Computed values

At the PBE0 level, Al3AsP2 (space group P3m1) (-1.5% uniaxial strain parallel to [0001]) shows a calculated Eg^dir of 3.897 eV.

At the B3LYP level, S (space group P3221) (under 3 GPa) shows a calculated Eg^dir of 3.066 eV.

Experimentally, CdSnO3 (Pnma) has a band gap of 3.0 eV (powder). At the DFT (LDA) level, CdSnO3 (space group R32) shows a calculated Eg^dir of 0.613 eV.

According to mBJ, Rb3TaO8 (space group I-42m) has a calculated Eg^dir of 5.533 eV.

In experiments on AgI (F-43m), the band gap is 2.82 eV (sphalerite, 300 K, direct). According to DFT (r2SCAN), gamma-AgI (initial structure: zinc blende) has a calculated Eg^dir of 1.757 eV.

According to hybrid DFT (HSE06), magnesium zinc oxide (Mg3Zn2O5) (space group R-3m) has a calculated Eg^dir of 3.995 eV.

At the DFT (PBEsol) level, lanthanum silver tungsten oxide (LaAgW2O8) (space group C2/m) ((001) biaxial strain, ε∥ = -3%, ε⊥ = 0) shows a calculated Eg^dir of 2.878 eV.

According to DFT (PBEsol), aluminum gallium phosphide (Al3GaP4) (space group P-43m) (+1.5% uniaxial strain parallel to [001]) has a calculated Eg^dir of 1.433 eV.

At the HSE06@PBE level, Sr2HfZrO6 (space group P4/mbm) (-1.2% biaxial strain in the (001) plane) shows a calculated Eg^dir of 5.755 eV.

At the hybrid DFT (HSE06) level, Sn2SbNbO6 (space group Amm2) shows a calculated Eg^dir of 1.988 eV.

Experiment gives OYb (Fm-3m) a band gap of 0.25 eV (film, optical absorption). At the r2SCAN0 level, rocksalt OYb shows a calculated Eg^dir of 1.554 eV.

According to hybrid DFT (HSE06), AsGa4P2Sb (space group Amm2) has a calculated Eg^dir of 0.899 eV.

At the HSE06@PBE level, Al3SbAs2 (space group P3m1) shows a calculated Eg^dir of 1.359 eV.

According to DFT (r2SCAN), strontium indium arsenide (SrIn2As2) (space group P63/mmc) (-1.2% uniaxial strain parallel to [11-20]) (remark: doubtful: the gap is so narrow that the bands may be crossed or inverted) has a calculated Eg^dir of 0.103 eV.

According to DFT (r2SCAN), ZrSiC2 (space group P3m1) (+2% biaxial strain in the (0001) plane) has a calculated Eg^dir of 1.205 eV.

According to PBE+D3, calcium lead tin oxide (Ca2PbSnO6) (space group I4/m) (under 6 GPa) has a calculated Eg^dir of 1.420 eV.

At the B3LYP level, cadmium magnesium oxide (CdMg4O5) (space group I-4m2) ((001) biaxial strain, ε∥ = -2.4%, ε⊥ = 0) shows a calculated Eg^dir of 3.885 eV.

Experiment gives unstrained C (diamond, Fd-3m) a smallest direct gap of 7.4 eV (single crystal, 300 K, type IIa, optical). At the HSE06+D4 level, C (space group Fd-3m) (-0.5% biaxial strain in the (001) plane) shows a calculated Eg^dir of 6.928 eV.

As measured, O2Si (P42/mnm) has an optical gap of 8.75 eV (single crystal, 290 K, optical absorption threshold). According to HSEsol, high quartz (O2Si) has a calculated Eg^dir of 7.550 eV.

According to DFT (PBE), a sheet of Hf2ZrSe6 (-1.5% biaxial strain in its plane) has a calculated Eg^dir of 1.236 eV.

At the r2SCAN0 level, Ge3Si7 (space group R3m) shows a calculated Eg^dir of 2.402 eV.

According to HSE06@PBE, Pb4ICl7 (space group Pm) has a calculated Eg^dir of 3.916 eV.

Experimentally, unstrained GeO2 (rutile, P42/mnm) has a band gap of 4.6 eV (single crystal, spectroscopic ellipsometry). According to HSE06@PBE, tetragonal GeO2 ((001) biaxial strain, ε∥ = +2.4%, ε⊥ = 0) has a calculated Eg^dir of 2.931 eV.

As measured, GaP (F-43m) has a smallest direct gap of 2.78 eV (E0 end point of the alloy series). At the GW (G0W0@PBE) level, cubic GaP shows a calculated Eg^dir of 2.334 eV.

At the HSE06@PBE level, strontium bismuth oxide (SrBi2O6) (space group P-31m) (-1.5% uniaxial strain parallel to [0001]) shows a calculated Eg^dir of 2.849 eV.

According to DFT (PBE), Cd3S5TeZn3 (space group P3m1) has a calculated Eg^dir of 0.202 eV.

As measured, AsB (F-43m) has a smallest direct gap of 4.12 eV (298 K, ellipsometry). According to HSE06@PBE, zincblende AsB has a calculated Eg^dir of 4.099 eV.

According to HSE06@PBE, barium calcium tungsten sulfide (Ba2CaWS6) (space group I4/m) ((100) biaxial strain, ε∥ = +3%, ε⊥ = 0) has a calculated Eg^dir of 1.360 eV.

According to DFT (PBE), RbAuSe (space group Cmcm) (+4.5% shear strain between [001] and [010]) has a calculated Eg^dir of 1.897 eV.

At the HSE06@PBE level, cadmium magnesium zinc oxide (CdMg2ZnO4) (space group Pm) (shear strain of +3.38% between the [010] and [001] directions) shows a calculated Eg^dir of 2.956 eV.

At the RPBE level, SrTi2SnO6 (space group P4/mmm) shows a calculated Eg^dir of 1.680 eV.

Experimentally, WMoSe4 (alloy, P63/mmc) has a smallest direct gap of 1.56 eV (optical absorption at room temperature). At the GW (G0W0@PBEsol) level, WMoSe4 (space group P-6m2) shows a calculated Eg^dir of 1.757 eV.